DFT results

| Formula | Space group | Theory | V/N [A^3/atom] | observed |
|---|---|---|---|---|
| Na2CdGe2S6 | Cc | rVV10 | 24.4 | volume = 23.99 Å³/atom (296 K, diffraction) |
| GdPd intermetallic | Cmcm | vdW-DF3-opt2 | 22.6 | volume = 22.41 Å³/atom (diffraction) |
| CaNb2O6 (calcium niobium oxide) | Pbcn | BEEF-vdW | 13.2 | volume = 12.41 Å³/atom (diffraction) |
| NbSbO4 | Pna21 | HSE06+D3 | 13.1 | volume = 13.47 Å³/atom (diffraction) |
| EuSe2 (europium selenide) | I4/mcm | DFT (r2SCAN) | 25.9 | - |
| spinel CuRh2S4 | - | BEEF-vdW | 17.5 | volume = 16.76 Å³/atom (diffraction) |
| RhSn2 | I4/mcm | BEEF-vdW | 20.6 | volume = 19.37 Å³/atom (diffraction) |
| CuSCN | Pbca | HSE06+D3 | 16.1 | volume = 16.53 Å³/atom (diffraction) |